First-principles data

At the B3LYP level, molybdenum borocarbide (Cmcm) shows a formation energy of -0.16 eV per atom. According to HSE06 hybrid DFT, BaLa₂In₂Se₇ (Pbam) has a formation energy of -1.66 eV per atom. According to r2SCAN0, chalcopyrite zinc tin arsenide has a formation energy of -0.30 eV per atom. Measurements on it find a formation enthalpy of -58.6 kJ/mol. According to PET-OMATPES (a learned potential that was trained on r2SCAN), at its own relaxed structure and not DFT's, ThO2 (Fm-3m) has a formation energy of -4.20 eV per atom. Measurements on ThO2 (Fm-3m) find a formation enthalpy of -1226.4 kJ/mol (fluorite, 298 K, combustion calorimetry). At the PBE+D3 level, CdSc2S4 (Fd-3m) shows a formation energy of -1.63 eV per atom. According to rev-vdW-DF2, double perovskite lanthanum magnesium titanate has a formation energy of -3.48 eV per atom. According to DFT (PBE), hexagonal terbium indate (P6₃cm) has a formation energy of -2.56 eV per atom. According to DFT-LDA, rocksalt strontium selenide has a formation energy of -2.13 eV per atom. Experimentally, it has a formation enthalpy of -385.8 kJ/mol (298 K). According to DFT (PBEsol), K2Hg3Sn2S8 (Aea2) has a formation energy of -0.54 eV per atom. At the HSE06+D3 level, bismuth niobate (Pnna) shows a formation energy of -2.14 eV per atom. At the MS2 level, silver(I) tungstate (Pnn2) shows a formation energy of -1.20 eV per atom. As measured, Ag2WO4 (phase not stated) has a formation enthalpy of -965.71 kJ/mol, or -1.4298 eV/atom. At the r2SCAN+rVV10 level, half-Heusler TiPtSn (F-43m) shows a formation energy of -0.93 eV per atom. At the PBE+D3 level, silver pyrovanadate (Pbca) (remark: it relaxed far from the starting structure) shows a formation energy of -1.26 eV per atom. According to PBE0, ScCu₂ (I4/mmm) has a formation energy of -0.26 eV per atom. According to vdW-DF2, CsCl-type PdIn has a formation energy of -0.33 eV per atom. As measured, it has a formation enthalpy of -122.8 kJ/mol (powder, 320 K, liquid-tin solution calorimetry). According to HSEsol, Ag₇PbP₃S₁₂ (P2₁/c) (remark: it relaxed far from the starting structure) has a formation energy of -0.31 eV per atom.